First-principles data

Ti3WC4 in Pm-3m by r2SCAN meta-GGA -> ΔHf -0.8 eV atom⁻¹
Gd3Mg5Ag in P-62m by DFT (PBE) -> ΔHf -0.1 eV atom⁻¹
V2SnSb3 in Cmcm by r2SCAN meta-GGA -> ΔHf -0.1 eV atom⁻¹
SmRu2SiP in I4mm by DFT (PBE) -> ΔHf -1.0 eV atom⁻¹
KNiO2 in P2_1/c by r2SCAN+U -> ΔHf -1.2 eV atom⁻¹
Ba3Mo2O6 in I4/mmm by r2SCAN+U -> ΔHf -2.5 eV atom⁻¹
tetragonal Zr2Cu by r2SCAN meta-GGA -> ΔHf -0.1 eV atom⁻¹; vs expt.: formation enthalpy -32.85 kJ/mol, or -0.1135 eV/atom (high-temperature calorimetry)
BaZr(BO3)2 in R-3 by r2SCAN meta-GGA -> ΔHf -3.2 eV atom⁻¹
V4Si2O11 in P1 by PBE+U -> ΔHf -2.7 eV atom⁻¹
ZrNi4P2 in P42/mnm by r2SCAN meta-GGA -> ΔHf -0.8 eV atom⁻¹
Mn3O4 in I41/amd by r2SCAN meta-GGA -> ΔHf -2.1 eV atom⁻¹; vs expt.: formation enthalpy -1387 kJ/mol, or -2.054 eV/atom (298 K)
NaCaBi in F-43m by HSE06 hybrid DFT -> ΔHf -0.8 eV atom⁻¹
TiSiO4 in I4_1md by HSE06 hybrid DFT -> ΔHf -2.9 eV atom⁻¹
LuBe2F7 in C2/m by r2SCAN meta-GGA -> ΔHf -3.8 eV atom⁻¹
LiCoAl2 in Fm-3m by r2SCAN meta-GGA -> ΔHf -0.3 eV atom⁻¹
ErMoB3 in P21/m, no spin by DFT (PBE) -> ΔHf -0.6 eV atom⁻¹